Calculations on Nb2SnC MAX phase (space group P63/mmc) with the RPA on the bulk modulus (on r2SCAN's orbitals) yield a bulk modulus K calculated within the RPA of 178 GPa. Experiment gives it a bulk modulus of 180 GPa (211 MAX phase, hexagonal, powder, 300 K, high-pressure synchrotron XRD in DAC).
With the RPA on the bulk modulus (on r2SCAN's orbitals), we obtain for Ag$_2$PdY (space group #139) a bulk modulus K calculated within the RPA of 105 GPa.
With the RPA on the bulk modulus (on r2SCAN's orbitals), we obtain for CsCl-type AlNi a bulk modulus K calculated within the RPA of 152 GPa. Measurements on AlNi (Pm-3m) find a bulk modulus of 166 GPa.
Calculations on chalcopyrite GaAgTe$_2$ with the RPA on the bulk modulus (on r2SCAN's orbitals) yield a bulk modulus K calculated within the RPA of 49 GPa. As measured, it has a bulk modulus of 35.7 GPa (chalcopyrite).